DFT results

Formula  Symmetry  Case  Method  Result  observed
CdTl2GeTe4  I-42m  -  r2SCAN+rVV10  electron effective mass 0.24 m₀  -
Ba3IrC3N3  P6_3/m  temperature: 300  Boltzmann equation in PET-OMat, on a structure that the potential relaxed and DFT didn't  Tr(κL)/3 at room temperature (BTE, ML interatomic potential) 1.68 W/m-K; largest eigenvalue of the κl tensor at room temperature (MLIP + BTE) 2.23 W/m-K; smallest eigenvalue of κ_lat (ML potential, phonon BTE, T = 300 K) 1.40 W/m-K; anisotropy factor κ_lat(max)/κ_lat(min) at room temperature from the BTE with MLIP force constants 1.60; MLIP-BTE average κ_lat at room temperature with no isotope scattering 1.68 W/m-K; mean relative phonon linewidth at room temperature (BTE, machine-learning potential) 4.6 %  -
Rh2H  P-4m2  -  DFT (PBEsol)  calculated bandgap energy 0.00 eV  -
BiCd2I  R-3m  -  r2SCAN meta-GGA  ρ 6.03 g/cm3; energy relative to competing phases 134 meV per atom; cohesive energy Ec 1.56 eV/atom; N(EF) 0.18 per eV per atom  -
Ga2CaSiO6  P2_1/c  -  DD-r2SCANH with spin-orbit coupling  calculated bandgap energy 7.03 eV  -
Ir2YSi2  P4/nmm  -  anisotropic Eliashberg theory in r2SCAN  superconducting transition temperature from anisotropic Eliashberg theory with the r2SCAN functional 2.1 K  superconducting temperature 2.52 K (by heat capacity, on a polycrystal)
Au2Sr  Imma  -  r2SCAN meta-GGA  solar absorptivity of a planar surface 46 %; plasmonic quality factor −ε1/ε2 at 633 nm 0.00; reflectivity R(λ = 633 nm) 41 %; light transmittance τv of a layer of thickness 10 nm under daylight illumination 35 %; 633 nm reflectivity contrast between light polarizations 34 points; second-largest principal plasma energy ħω_p as a fraction of the largest 0.94  -
NaLiAg2Te2  Pmn21  -  HSE06 hybrid DFT  calculated bandgap energy 1.16 eV  -
CaNiCu2Zn2  Amm2  -  r2SCAN meta-GGA  lowest principal value of ρe-ph at room temperature from the r2SCAN functional 6.69 uOhm cm; r2SCAN electrical resistivity anisotropy ratio (max/min) 2.38; r2SCAN electron-phonon resistivity at 77 K in the Ziman approximation 1.80 uOhm cm; r2SCAN phonon-limited TCR at room temperature 0.357 % per K; electron momentum relaxation time at room temperature (Drude model) 13.8 fs; r2SCAN plasma frequency 5.78 eV  -
Ca7SCl12  R-3  temperature: 300  Boltzmann equation in PET-MAD, on a structure that the potential relaxed and DFT didn't  κC/(κP + κC) at room temperature (phonon BTE, ML potential) 19 %; MLIP-BTE ratio of four-phonon to total scattering for heat-conducting modes at room temperature 15 %; phonon mean free path at 50% cumulative lattice thermal conductivity at room temperature (BTE, machine-learning potential) 23.2 nm  -
uranyl metavanadate  Pban  -  r2SCAN+rVV10  ρ 5.55 g/cm3; energy relative to competing phases 41 meV per atom; cohesive energy Ec 6.25 eV/atom  UV2O8 (orthorhombic, Pnma): density 4.43 g/cm³ (experimental density)
SrLi2Te2  P-3m1  -  HSE06 hybrid DFT  calculated min. direct gap 3.80 eV; ρ 4.13 g/cm3; energy relative to competing phases 3 meV per atom  -